Computed values

| compound | symmetry | functional | remark | result | observed |
|---|---|---|---|---|---|
| BN | P3m1 | r2SCAN+rVV10 | - | density ρ 3.51 g/cm3; formation energy with respect to competing phases 30 meV/atom; E_coh 6.93 eV/atom | BN (phase not stated): density = 2.27 g/cm³ (theoretical full density, non-cubic form), cohesive energy = 6.732 eV per atom (heats of formation) |
| (110)-oriented IrGd4Te3 surface | I-43m | r2SCAN+rVV10 | - | work function Φ 3.57 eV | - |
| YSiTe3 | P-1 | r2SCAN | - | density ρ 4.67 g/cm3; formation energy with respect to competing phases -19 meV/atom; E_coh 4.05 eV/atom | - |
| In23BeAg7CaAs16Se16 | P1 | HSEsol | - | total magnetic moment per atom 0.00 μB per atom | - |
| (31-2)-oriented Zr2CeN4 surface | C2/m | r2SCAN | - | surface energy σ 1.23 J m-2 | - |
| Ta2HfO7 | C2/c | r2SCAN | - | average volume per atom 12.2 Å3/atom | - |
| ZnNi2Zr3 | Fd-3m | r2SCAN | - | heat of formation -0.29 eV/atom | - |
| Pd4CsAs2 | R-3m | r2SCAN | - | total magnetic moment per atom 0.00 μB per atom | - |
| Sn3O4 | P21/c | HSE06 | - | calculated energy gap 2.69 eV | Sn3O4 (P21/c): band gap = 2.46 eV (powder, nanostructure, UV-vis diffuse reflectance) |
| CdMgCa3O5 | P1 | r2SCAN | - | density ρ 4.40 g/cm3; formation energy with respect to competing phases 53 meV/atom; E_coh 5.06 eV/atom | - |
| LiTlCuInS4 | I-4 | r2SCAN | - | total magnetic moment per atom 0.00 μB per atom | - |
| (110)-oriented AlCuLi2 surface | F-43m | r2SCAN | - | surface energy σ 1.01 J m-2 | - |
| BiSn12Cd6Mg6P23 | P1 | r2SCAN | - | optical dielectric constant calculated with r2SCAN 9.44 | - |
| TaTiTlO6 | P21/c | r2SCAN+U | - | incompressibility 166 GPa | - |
| Al17Lu4Gd8Si3O45N3 | P1 | r2SCAN | the magnetic order is undecided | total magnetic moment per atom 0.00 μB per atom | - |
| PtEr6Br10 | P-1 | HSE06 | 4f levels left out | calculated minimum vertical gap between the valence and conduction bands 1.39 eV; calculated band gap including spin-orbit coupling 1.20 eV | - |